Calculated properties

With HSE06, we obtain for the Cd vacancy in ordered Mg0.5Cd0.5SiAs2 (space group I-4) a (-/2-) defect level below the bottom of the conduction band of 1.23 eV.
With r2SCAN, we obtain for Ir2ZnGe (space group P4/mmm) a zz component of the Ir electric-field-gradient tensor in its principal axis system of -0.49 ×10²¹ V/m², a η of the EFG at Ir of 0.00, an Ir quadrupolar coupling constant CQ (absolute value) of 9.64 MHz and a highest nuclear quadrupole resonance frequency of iridium of 4.82 MHz.
Calculations on Ni at the Nb position in stibiocolumbite (NbSbO4) (in the growth that favours it most) with r2SCAN with HSE06 band edges (remark: further charges may be stable) yield a formation energy with the Fermi level at midgap of 1.89 eV.
With r2SCAN+rVV10, we obtain for copper gallium sulfide (101) [I-42d] covered by zinc germanium phosphide (101) [I-42d], lattice match 2 an interface dipole of -0.31 eV.
Calculations on W at the Ta position in barium cadmium tantalate (space group P-3m1) with r2SCAN with HSE06 band edges (remark: further charges may be stable) yield a FWHM at 300 K of the luminescence from hole capture by a centre of charge 0 of 0.67 eV.
Calculations on holes in Y3WB7 (space group Cmcm) with HSE06 with spin–orbit coupling yield a Seebeck coefficient (1e+20 cm⁻³ doping, 300 K) of -19 μV/K.
With r2SCAN with spin–orbit coupling, we obtain for MgTi2In2 (space group P4/mbm) a magnetocrystalline anisotropy K of -0.42 MJ/m³ and a MCA energy of -0.14 meV per magnetic atom.
Measurements on Ag2SeO3 (P21/c) find a band gap of 3.72 eV (powder, diffuse reflectance). Calculations on silver selenite (space group P2_1/c) with GW (G0W0@r2SCAN) yield a calculated minimum direct band gap of 3.92 eV, a calculated band gap with SOC of 3.83 eV and a calculated direct band gap with SOC of 3.89 eV.